DFT results

[DFT-LDA] monoclinic HfZrS₂Se₂ in No. 8, freestanding sheet, 1 monolayer (remark: doubtful): ionization potential = 6.12 eV
[RPBE] cubic gallium phosphide, (1 1 0) facet, thickness t = 11.5 Å: ionization potential = 5.21 eV [experimental value: ionisation energy = 6.01 eV ((110) face)]
[PW91] In2GaP3 in Imm2, (100) surface, 8.0 Å film: ionization potential = 5.27 eV
[WC] rutile TiO2 in P42/mnm, (100) surface, 9.3 Å film: ionization potential = 7.70 eV [experimental value: TiO2 (P42/mnm): ionisation energy = 7.57 eV (single crystal, (001) face, UPS work function plus XPS valence-band edge)]
[HSE06@PBE] Sn₂SiGeSe₂S₆, freestanding sheet: ionization potential = 6.74 eV
[DFT (PBEsol)] alpha-quartz SiO2 in P3221, (0001) surface, 9.1 Å film: ionization potential = 8.38 eV [experimental value: SiO2 (amorphous): ionisation energy = 9.4 eV]
[vdW-DF-cx] beta-yttrium disilicate in No. 12, (1 1 0) facet, thickness t = 5.4 Å: ionization potential = 5.96 eV
[HSE06@PBE] Li2PdO2 in Immm, (010) surface, 3.8 Å film: ionization potential = 5.05 eV
[optB86b-vdW] β-gallium oxide, (1 0 0) facet, thickness t = 11.9 Å: ionization potential = 7.21 eV
[r²SCAN+D3(BJ)] monoclinic WSSe in No. 8, freestanding sheet, 1 monolayer: ionization potential = 5.53 eV
[r2SCAN meta-GGA] wurtzite zinc sulfide in No. 186, (10-10) facet, thickness t = 9.8 Å: ionization potential = 6.21 eV [experimental value: ZnS (phase not stated): ionisation energy = 7.5 eV]
[PBE+D3(BJ)] rhombohedral Al₂CTe in No. 160, (11-20) facet, thickness t = 9.1 Å: ionization potential = 4.40 eV
[DFT (PBE)] orthorhombic tantalum pentoxide in No. 59, (0 1 0) facet, thickness t = 6.6 Å: ionization potential = 5.61 eV
[DFT (PBE)] rutile germanium dioxide in No. 136, (1 0 0) facet, thickness t = 11.1 Å: ionization potential = 8.32 eV
[optB88-vdW] trigonal SnGe₂Se₂Te in No. 156, (11-20) facet, thickness t = 4.2 Å: ionization potential = 5.11 eV
[PBE+rVV10L] monoclinic WMoS₄ in No. 8, freestanding sheet, 2L (remark: doubtful): ionization potential = 5.30 eV